Simulation summary

monoclinic VPtSe₂Te₂ (Cm, no. 8), two-dimensional (2D) nanosheet, 1-layer-thick film by PBE+D3(BJ) -> cleaving energy 0.62 J/m²
MgCd3HgTe5 (Imm2) by LDA -> me* 0.04 m_e
SrPtAs (P63/mmc), (11-20) surface, 6.5 Å film by PBE (remark: doubtful) -> average DOS within approximately ±0.4 eV of the Fermi level 0.906 states/eV per atom
YSc2AlN4 (R3m) by MACE-MPA-0 (machine-learned potential) -> GH 127.4 GPa, VRH Young's modulus 312.2 GPa, elastic constant C11 364.6 GPa, elastic constant C12 115.6 GPa, elastic constant C13 82.62 GPa, elastic constant C33 415.9 GPa
monoclinic CuMgS₂ (100) (C2/m, no. 12), 10.0 Å thin film by RPBE -> work function φ 5.07 eV
hexagonal ZrTi₂C (P6₃/mmc, no. 194) by PET-OMAD-S (machine-learned potential) -> formation enthalpy -0.51 eV atom⁻¹
SrMn2As2 (P-3m1), neutral Mn-on-As antisite, 30-atom cell, from the pure elements by PBEsol (remark: not the ground state; doubtful) -> defect formation enthalpy ΔHf 3.25 eV
TaC (P63mc), neutral Ta vacancy (site 1 of 2), 32-atom cell by PBEsol -> average outward breathing displacement of the defect's nearest neighbours 0.065 Å, maximum host-atom displacement 0.092 Å
orthorhombic ordered Hf₀.₅Ti₀.₅O₂ (Pmn2₁, no. 31) by PBE -> density 6.882 g/cm³, average nearest-neighbor distance ⟨dNN⟩ 2.003 Å, lattice parameter a 3.118 Å, b-axis lattice constant 9.486 Å, lattice parameter c 4.737 Å, mean interatomic distance between hafnium and its 6 nearest neighbouring atoms 2.080 Å [measured: Hf0.5Ti0.5O2 (Pbcn): density = 7.21 g/cm³]
orthorhombic VNbO₄ (100) (Imm2, no. 44), 6.0 Å thin film by PBEsol -> average DOS within approximately ±0.2 eV of the Fermi level 0.352 states/eV per atom, electron spin polarization in an energy window around EF 98.31 %, maximum spin magnetic moment on a single atom 1.589 μB
hexagonal MgRh₆As₄ (P6̄m2, no. 187) by PBE -> average DOS within approximately ±0.4 eV of the Fermi level 0.468 states/eV per atom
trigonal ordered ZnSe₀.₅Te₀.₅ (P3m1, no. 156), neutral Se-on-Zn antisite (SeZn) (next to 1 Se and 3 Te), 36-atom cell, chemical potentials of the pure elements by PET-MAD-S 1.6+D3(BJ) (machine-learned potential) -> defect formation enthalpy ΔHf 3.15 eV
orthorhombic Co₂PdNi (110) (Pmmm, no. 47), 6.2 Å thin film by r2SCAN -> magnetic moment per atom 1.27 μ_B/atom
monoclinic LiYO2 (P21/c) by PBEsol -> lattice parameter a 6.154 Å, b-axis lattice constant 6.092 Å, lattice parameter c 6.250 Å, density 4.162 g/cm³, average nearest-neighbor distance ⟨dNN⟩ 1.988 Å, lattice angle β of the conventional cell 119.5 deg [measured: a = 6.116, b = 6.189, c = 6.197 Å (structure determination, on the paper's own axes); LiYO2 (phase not stated): density = 4.12 g/cm³]
trigonal ordered AlSe₀.₇₅S₀.₂₅ (P3m1, no. 156), Zn substitutional on Al (ZnAl) (site 2 of 4), site fraction 1/16 by vdW-DF-cx (remark: doubtful) -> total magnetic moment per cell 0.000 μB, maximum spin magnetic moment on a single atom 0.000 μB
tetragonal InPb₄Te₅ (110) (I4/mmm, no. 139), 9.6 Å thin film by PBE -> work function φ 4.28 eV
WC-type NbN (112̄0) (P6̄m2, no. 187), 8.8 Å thin film by PBEsol -> surface energy 3.22 J/m²
cubic Mn₃ZnN (Pm3̄m, no. 221) by r2SCAN+rVV10 -> magnetic moment per atom 1.70 μ_B/atom
tetragonal Ga₃PAs₂ (100) (I4̄m2, no. 119), 5.9 Å thin film by PBEsol+D3 -> conduction band minimum below the vacuum level 4.94 eV
rhombohedral CaCdF₄ (112̄0) (R3̄m, no. 166), 7.6 Å thin film by HSE06@PBE -> calculated direct band gap 6.403 eV
α-CuGaO₂ (112̄0), 8.9 Å thin film by r2SCAN -> conduction band minimum below the vacuum level 3.75 eV
hexagonal ordered AlTe₀.₅Se₀.₅ (P6̄m2, no. 187) by PBE+D3(BJ) -> formation enthalpy -0.44 eV atom⁻¹
orthorhombic ordered Zr₀.₂₅Ti₀.₇₅O₂ (010) (Cmmm, no. 65), 9.8 Å thin film by LDA -> ionization potential 7.33 eV
HfZrS₂Se₂, two-dimensional (2D) nanosheet by PBEsol -> conduction band minimum below the vacuum level 5.35 eV
trigonal ordered Mg₀.₁₂₅Zn₀.₈₇₅O (P3m1, no. 156) by PBEsol -> lattice parameter a 3.238 Å, lattice parameter c 20.77 Å
orthorhombic ordered TaAs₀.₅P₀.₅ (Imm2, no. 44) by RPBE -> average DOS within approximately ±0.2 eV of the Fermi level 0.133 states/eV per atom
hexagonal CoTe (112̄0) (P6₃/mmc, no. 194), 7.9 Å thin film by PBE -> work function φ 4.56 eV
monoclinic Sn₂Ge₂SSe₃ (Pm, no. 6), two-dimensional (2D) nanosheet, 1-layer-thick film by PBE (remark: doubtful) -> ionization potential 4.71 eV
β-NaS (112̄0), 11.1 Å thin film by PBE -> conduction band minimum below the vacuum level 2.66 eV
orthorhombic FeCoNi₂B₂ (110) (Fmm2, no. 42), 3.6 Å thin film by PBE -> average nearest-neighbor distance ⟨dNN⟩ 1.954 Å, film thickness (nucleus to nucleus) 2.480 Å, shortest interatomic distance 1.816 Å
orthorhombic Ge₂PBr (Pmn2₁, no. 31), two-dimensional (2D) nanosheet, 2L by HSEsol -> calculated energy band gap 1.61 eV
alpha-cristobalite SiO2 (P41212), (001) surface, 12.4 Å film by PBEsol -> ionization potential 8.13 eV [measured: SiO2 (amorphous): ionisation energy = 9.4 eV]